Cu3Co3FeNb [P-4m2] | DFT-PBE (remark: doubtful: it includes the strain energy of another functional's geometry) | energy of formation: 0.1 eV/atom
PdCoSbAs [Pmm2], ε_biax = -1.2% in the (001) plane | DFT-PBEsol | volume: 17 Å³/atom
BiSn [Fm-3m], +2% uniaxial strain along [110] | PBE+D3(BJ) (remark: doubtful: the k-mesh, or the interpolation on it, may be too coarse) | density of states within about 0.2 eV of the Fermi level: 0.585 states/eV per atom | mean Fermi velocity: 12.70 10⁵ m/s
VZrC2 [R-3m] | DFT-PBEsol | density of states within about 0.2 eV of the Fermi level: 0.435 states/eV per atom | mean Fermi velocity: 4.067 10⁵ m/s | Drude plasma energy (mean over directions): 4.492 eV | Drude plasma energy (in the basal plane): 4.160 eV | Drude plasma energy (along c): 5.091 eV | resistivity times mean free path, ρλ (mean over directions): 11.29 10⁻¹⁶ Ω m²
Hf2PbBaO6 [P4/mmm] | HSE06@PBE | calculated smallest direct gap: 4.939 eV
Mg2RbAsSe [I-4m2] | DFT-PBEsol (remark: doubtful) | hole mass (harmonic mean over directions): 0.927 m_e
NbTaLi2O6 [R3] | PW91 | volume: 11 Å³/atom
PbTiO3 [Pm-3m], on the lattice of PbZrO3 | revTPSS (remark: doubtful) | hole mass (harmonic mean over directions): 1.697 m_e
MoSiC2 [P-4m2] | AM05 | energy of formation: 0.4 eV/atom
NbTi2Zr2N5 [Immm], ε_biax = +3% in the (100) plane | DFT (r2SCAN) | longest distance from Zr to its first shell of neighbours: 2.315 Å | strain normal to the (100) plane: -1.937 %
MoHfSi4 [F222] | r2SCAN+rVV10 | density of states within about 0.2 eV of the Fermi level: 0.270 states/eV per atom
anatase-type ZrO2, uniaxially strained by +1% along [001] | rigid-ion Morse (force field) | volume: 14 Å³/atom; vs lab value: unstrained ZrO2 (P21/c): volume = 11.70 Å³/atom (diffraction)
GeSi2 [P3m1], ε_biax = -2.4% in the (11-20) plane | Tersoff (force field) (remark: without LO-TO splitting) | top optical phonon: 544 cm-1
Ba2Mn2As2O [P63/mmc] | DFT (r2SCAN) (remark: not the ground state) | volume: 24 Å³/atom
Bi2CoFeCa [I-4m2] | PET-OMat-S (machine-learned potential) | shear modulus (Hill average): 17.05 GPa | Young's modulus (Hill average): 46.45 GPa | elastic constant C11: 72.10 GPa | elastic constant C12: 51.84 GPa | elastic constant C13: 46.81 GPa | elastic constant C33: 71.76 GPa
AlScLa2O6 [R-3] | SevenNet-0 (machine-learned potential) | lowest optical phonon at the zone centre (negative if imaginary): 35.81 cm⁻¹